Simulation summary

According to PET-OMat-S (machine-learned potential), trigonal RuIrNiAl$_{3}$ in P3m1 has an average volume per atom of 13.1 A^3/atom.

According to r2SCAN, monoclinic RbCsZn$_{2}$AsP in C2/m has an average volume per atom of 28.4 A^3/atom.

At the PBEsol level, WTiRuNi in Pmmm shows an average volume per atom of 13.6 A^3/atom.

According to r2SCAN, BaSr2NiSi2O8 in P-3m1 has an average volume per atom of 13.0 A^3/atom.

At the MACE-MPA-0 (machine-learned potential) level, rhombohedral Ti$_{6}$CSb in R$\bar{3}$ shows an average volume per atom of 16.1 A^3/atom.

At the GFN1-xTB (tight binding) level, orthorhombic B$_{3}$N$_{2}$P in C222 (P = 1.5 GPa) shows an average volume per atom of 7.8 A^3/atom.

According to r2SCAN, orthorhombic HfSnO$_{4}$ in Cmmm (biaxially strained by -0.75% in the (100) plane) has an average volume per atom of 12.2 A^3/atom.

According to r2SCAN, tetragonal LaZn$_{5}$P in P4/mmm has an average volume per atom of 20.0 A^3/atom.

According to HSE06, rhombohedral In$_{4}$NAs$_{3}$ in R3m (biaxially strained by -0.8% in the (0001) plane) has an average volume per atom of 24.7 A^3/atom.

According to Stillinger-Weber (force field), rhombohedral Cd$_{2}$Zn$_{3}$S$_{3}$Se$_{2}$ in R3m has an average volume per atom of 22.7 A^3/atom.

At the MS-PBEl level, hexagonal NbIrCo in P6$_{3}$/mmc (+2.4% [11$\bar{2}$0] uniaxial strain) shows an average volume per atom of 13.8 A^3/atom.

At the r2SCAN level, hexagonal AgCuNi$_{2}$O$_{4}$ in P$\bar{6}$m2 shows an average volume per atom of 10.8 A^3/atom.

At the r2SCAN level, trigonal Nb$_{2}$C in P$\bar{3}$m1 (biaxially strained by +0.8% in the (10$\bar{1}$0) plane) shows an average volume per atom of 14.3 A^3/atom.

At the PET-OMAD-S (machine-learned potential) level, hexagonal AlZr$_{3}$ in P6$_{3}$/mmc shows an average volume per atom of 20.4 A^3/atom. When AlZr3 (Pm-3m) is measured, the volume is 21.18 Å³/atom (diffraction).

At the PBEsol level, rhombohedral Hg$_{2}$Zn$_{3}$S$_{3}$Te$_{2}$ in R3m shows an average volume per atom of 24.9 A^3/atom.

At the BLYP level, cubic Al$_{3}$InAs$_{4}$ in P$\bar{4}$3m (P = 1.5 GPa) shows an average volume per atom of 25.3 A^3/atom.